Computed values

bond-order (force field) predicts that wurtzite ZnTe in P63mc has a cell volume per atom of 27.4 Å^3/atom. Experimentally, ZnTe (P63mc) has a volume of 27.59 Å³/atom (diffraction).
MACE-MPA-0 (machine-learned potential) gives L12 MgAg3 (+0.5% biaxial strain in the (001) plane) a cell volume per atom of 18.1 Å^3/atom. Experimentally, unstrained MgAg3 (Pm-3m) has a volume of 17.34 Å³/atom (diffraction).
DFT-r2SCAN predicts that GeZn3O4 in P4/mmm has a cell volume per atom of 10.7 Å^3/atom.
PET-MAD-S 1.6 (machine-learned potential) predicts that BaSrRuO4 in I4mm, no. 107 has a cell volume per atom of 14.4 Å^3/atom.